Simulation summary

| Crystal | Space group | System | Functional | Result | lab value |
|---|---|---|---|---|---|
| Zn2PdO3 | P42/mmc | temperature: 300 | Boltzmann equation in PET-MAD, on a structure that the potential relaxed and DFT didn't | mean lattice thermal conductivity at 300 K by the Boltzmann equation in a learned potential 27.62 W/(m K); lattice thermal conductivity in its best direction at 300 K by the Boltzmann equation in a learned potential 32.61 W/(m K); lattice thermal conductivity in its worst direction at 300 K by the Boltzmann equation in a learned potential 17.65 W/(m K); ratio of the best direction's lattice thermal conductivity to the worst's at 300 K by the Boltzmann equation in a learned potential 1.85; mean lattice thermal conductivity with one isotope of each element at 300 K by the Boltzmann equation in a learned potential 30.07 W/(m K); mean width of the phonons, as a share of their frequency, at 300 K by the Boltzmann equation in a learned potential 0.6 % | - |
| BiTl2Au3 | P3m1 | - | GGA-PBE | energy of formation 0.0 eV/atom | - |
| Zn3BeTe4 | R3m | - | r²SCAN+rVV10 | density 5.56 g/cm³; energy above competing phases 20 meV/atom; cohesive energy 2.86 eV/atom | - |
| TlSbF4 | P21/m | - | HSE | volume 21 Å³/atom | TlSbF4 (P21/c): volume 18.04 Å³/atom (diffraction) |
| sodium dithionate (Na2S2O6) | P321 | - | r²SCAN | net moment 0.0 μB/atom | - |
| InAlW2O8 | P-3m1 | - | r²SCAN | energy of formation -2.3 eV/atom | - |
| Ti2O3(C2O4) | P-1 | - | r²SCAN | electronic permittivity 4.58 | - |
| TaTcFeRu | F-43m | - | r²SCAN | energy of formation -0.2 eV/atom | - |
| Sn6PdCs2 | P-62m | - | DFT-LDA | volume 34 Å³/atom | - |
| Suzuki-type CdNa6Cl8 | - | - | r²SCAN | electronic permittivity 2.51; lowest optical vibration at Γ 72 cm⁻¹; highest vibration at Γ, with the longitudinal shift 254 cm⁻¹ | - |
| ScB | R-3m | - | GGA-PBEsol | logarithmic mean energy of the phonons that couple 35.0 meV; product of λ and the phonons' mean square energy 569 meV² | - |
| Sr2Ca2SnSe5 | C2 | gap: G0W0 | G0W0 from r²SCAN | calculated least direct gap by G0W0, before the exciton 2.72 eV | - |